Experimentally, unstrained Lu2S3 (R-3c) has a band gap of 3.44 eV (295 K, optical absorption edge). DFT-PBEsol gives lutetium(III) sulfide (Lu2S3) (space group R-3c) (+1% strain applied along the [11-20] axis) a computed bandgap of 2.26 eV.
As measured, In0.75Ga0.25P (P63mc) has a band gap of 1.6 eV (nanostructure, 10 K, photoluminescence assigned to band-to-band emission). MS2 predicts that In3GaP4 (space group P-43m) (on the lattice of In3GaAs4) has a computed Eg^dir of 0.351 eV.
DFT-PBE predicts that NbZr2O6 (space group P-3m1) has a wavenumber of the lowest-lying optical phonon at the Brillouin zone centre (negative if imaginary) of 101.1 cm⁻¹.
DFT-PBE gives Pt3MnO8 (space group C2/m) (biaxial ε∥ = -0.75%, (001) plane) a highest spin moment of any atom of 2.668 μ_B, a strain energy per atom of 1.030 meV/atom and an avg. in-plane stress (+ = tension) of -1.940 GPa.
DFT-PBEsol gives Ta3CN2 (space group Imm2) (biaxial ε∥ = +2%, (001) plane) an a of 5.936 Å, a lattice parameter b of 9.188 Å, a c-axis length of 5.186 Å, a density of 13.69 g/cc, a mean nearest-neighbour distance of 2.094 Å and a min. C–1NN distance of 2.083 Å.
SCAN predicts that AlSc3YN5 (space group Cm) (under biaxial strain of +1% in the (010) plane, other dimensions fixed) has a strain energy per atom of 2.891 meV/atom and an avg. in-plane stress (+ = tension) of 4.086 GPa.
DFT-PBEsol predicts that In3Sc2B3N8 (space group Pm) has an electron effective mass m* of 0.25 m_e.
PET-OMat-S (machine-learned potential) gives ZrHfPb2 (space group Pmma) a formation energy per atom of -0.02 eV atom⁻¹.
optB88-vdW predicts that Pt3HfSSe7 (space group Pm) has an electronic DOS in a window of about ±0.4 eV centered on the Fermi energy of 0.190 states/eV per atom.
DFT-PBEsol predicts that AlInO3 (space group R32) (+1.5% strain applied along the [0001] axis) has an a of 5.174 Å, a c-axis length of 13.81 Å, a density of 5.904 g/cc, a mean nearest-neighbour distance of 1.978 Å, a min. Al–1NN distance of 1.928 Å and a longest Al bond length in the first coordination shell of 1.992 Å.
PBE+U predicts that MnCuSe2O6 (space group P21/c) has an a of 5.318 Å, a lattice parameter b of 6.163 Å, a c-axis length of 9.127 Å and a conventional unit-cell parameter β of 123.0 °.
PET-OMAD-S (machine-learned potential) predicts that Cd2Mg2S3Se (space group Cmmm) (biaxial ε∥ = +2%, (010) plane) has a strain energy per atom of 6.563 meV/atom and an avg. in-plane stress (+ = tension) of 2.594 GPa.
revPBE predicts that NbTaLi2O6 (space group R3) has a formation energy per atom of -2.58 eV atom⁻¹.
DFT-PBE predicts that Ni2Co2GeSi3 (space group Pm) (at the lattice parameters of Pt2Ni2GeSi3) has a mean nearest-neighbour distance of 2.371 Å and an avg. NN distance at the Co site (10 neighbors) of 2.606 Å.
GFN1-xTB (tight binding) gives Ge7Si (space group Amm2) (+4.5% shear strain between [001] and [100]) a wavenumber of the lowest-lying optical phonon at the Brillouin zone centre (negative if imaginary) of 49.05 cm⁻¹.
Measurements on Sn (alpha-Sn, diamond structure, Fd-3m) find a highest zone-centre phonon of 197 cm⁻¹ (film, Raman spectroscopy). PET-OMAD-S (machine-learned potential) predicts that gray tin (tin) (-0.8% strain applied along the [001] axis) (remark: without LO-TO splitting) has a highest-frequency Γ mode without LO–TO splitting of 185 cm⁻¹.
Experimentally, unstrained HgO (Pnma) has a static permittivity of 12.6 (298 K, red form, at 100 kHz). PBE+D3(BJ) predicts that hexagonal mercury(II) oxide (+1.5% strain applied along the [1-100] axis) (remark: doubtful) has a static εr of 12.0.
PET-OMat-S (machine-learned potential) predicts that wurtzite indium(III) antimonide (space group P63mc) (+3.6% strain applied along the [11-20] axis) has a wavenumber of the lowest-lying optical phonon at the Brillouin zone centre (negative if imaginary) of 32.28 cm⁻¹.
Experimentally, PtFe3 (Pm-3m) has an ordered moment of 2.7 μB (Cu3Au type, for Fe, 4.2 K, atomically ordered). DFT-PBE gives L12 PtFe3 an electronic DOS in a window of about ±0.2 eV centered on the Fermi energy of 1.107 states/eV per atom, a mean Fermi velocity ⟨vF⟩ of 2.898 10⁵ m/s, an electron spin polarization in an energy window around EF of -63.44 % and a highest spin moment of any atom of 2.729 μ_B.
DFT-PBEsol predicts that Sn2VTiS8 (space group C2/m) has an a of 12.16 Å, a lattice parameter b of 7.428 Å, a c-axis length of 6.641 Å, a density of 3.912 g/cc, a mean nearest-neighbour distance of 2.416 Å and a conventional unit-cell parameter β of 123.0 °.
DFT-PBEsol predicts that LiRbTe2 (space group P63/mmc) (at a pressure of 1.5 GPa) has a volume of 33.6 Å3/atom.
DFT-PBE gives Al4Cu3Ag3La2 (space group Amm2) (-0.8% strain applied along the [010] axis) a volume of 18.9 Å3/atom.
DFT-PBEsol predicts that L12 AuAg3 (space group Pm-3m) has a bulk modulus B0 of 132 GPa.
In the lab, ZnTe (F-43m) shows a band gap of 2.2 eV (approximate). HSE06@PBE gives ZnTe (space group F-43m) a computed Eg^dir of 2.197 eV.
In the lab, unstrained CuBr (F-43m) shows a highest zone-centre phonon of 138 cm⁻¹ (single crystal, 80 K, Raman). DFT-PBE gives gamma-CuBr (space group F-43m) (-1% biaxial strain in the (111) plane) (remark: without LO-TO splitting) a highest-frequency Γ mode without LO–TO splitting of 128 cm⁻¹.
PET-OMAD-S (machine-learned potential) gives V2TaNbSi4 (space group Pmmm) a volume of 14.1 Å3/atom.
DFT-PBE gives BaVSe3 (space group P63/mmc) (no spin) (remark: doubtful: it includes the strain energy of another functional's geometry) an energy relative to the ferromagnetically initialized configuration of 135.8 meV per V atom.
DFT-PBE gives NiPt2CoSi4 (space group Pm) (biaxial ε∥ = +1.5%, (001) plane) a longest Co bond length in the first coordination shell of 2.831 Å and a relative change in the (001) interplanar spacing of -1.295 %.
GFN1-xTB (tight binding) gives SnSi3Ge4 (space group P-43m) (biaxial ε∥ = -0.75%, (111) plane) (remark: doubtful: the gap is so narrow that the bands may be crossed or inverted) a computed Eg^dir of 0.118 eV.
PBE+D3(BJ) predicts that As8Te9 (space group R-3m) (under biaxial strain of -1.5% in the (0001) plane, other dimensions fixed) has a mean nearest-neighbour distance of 2.808 Å, a min. As–1NN distance of 2.609 Å and a longest As bond length in the first coordination shell of 2.941 Å.
DFT-PBEsol gives InSc4N5 (space group C2/m) (biaxial ε∥ = +1%, (001) plane) a computed bandgap of 0.68 eV.
PBE+D3(BJ) predicts that In3GaP2As2 (space group Amm2) has a computed bandgap of 0.17 eV.